With DFT (PBEsol), we obtain for HfNbSi$_{8}$W$_{4}$Zr$_{2}$ (Pm, monoclinic) a volume of 15.3 Å³/atom.

With r2SCAN meta-GGA, we obtain for β-tin nitride (P6$_{3}$/m, hexagonal) a volume of 16.6 Å³/atom.

With PET-MAD-S 1.6 (machine-learned potential), we obtain for BrCd$_{3}$Cl$_{3}$F$_{2}$ (Fmm2, orthorhombic) a volume of 27.9 Å³/atom.

With MACE-MPA-0 (machine-learned potential), we obtain for ZrHfO4 (Cmmm) a volume of 13.0 Å³/atom.

With PET-OMAD-S (machine-learned potential), we obtain for O$_{4}$RuW (Cmmm, orthorhombic) a volume of 10.8 Å³/atom.

Calculations on ordered Ta$_{0.5}$Nb$_{0.5}$Ru (P4/mmm, tetragonal) with r2SCAN meta-GGA yield a volume of 15.9 Å³/atom.

Calculations on Lu$_{2}$O$_{7}$ScTa (Ama2, orthorhombic) with DFT (PBEsol) yield a volume of 12.2 Å³/atom.

Calculations on PtPd3Ni2Si3 (Amm2) with SevenNet-l3i5 (machine-learned potential) yield a volume of 13.4 Å³/atom.

With rSCAN, we obtain for NiRh$_{4}$Y (Cmmm, orthorhombic) a volume of 15.9 Å³/atom.

Calculations on CdMgO$_{4}$Zn$_{2}$ (P3m1, trigonal) with MACE-MPA-0 (machine-learned potential) yield a volume of 13.4 Å³/atom.

Calculations on Al$_{2}$As$_{5}$In$_{6}$PSb$_{2}$ (Imm2, orthorhombic) with DFT-LDA yield a volume of 27.6 Å³/atom.

Calculations on PtCuTe2 (P4/mmm) with SevenNet-l3i5 (machine-learned potential) yield a volume of 21.4 Å³/atom.

With DFT (PBE), we obtain for Nb5SiC6 (P31m) a volume of 12.7 Å³/atom.

Calculations on N$_{4}$Nb$_{3}$O$_{4}$Ta (Cm, monoclinic) with DFT (PBEsol) yield a volume of 13.5 Å³/atom.

With DFT (PBEsol), we obtain for WC-type niobium nitride a volume of 10.6 Å³/atom. As measured, it has a volume of 10.44 Å³/atom (diffraction).

With PET-MAD-S 1.6 (machine-learned potential), we obtain for Ru$_{3}$SiV$_{2}$Zr$_{3}$ (P$\bar{6}$, hexagonal) a volume of 16.5 Å³/atom.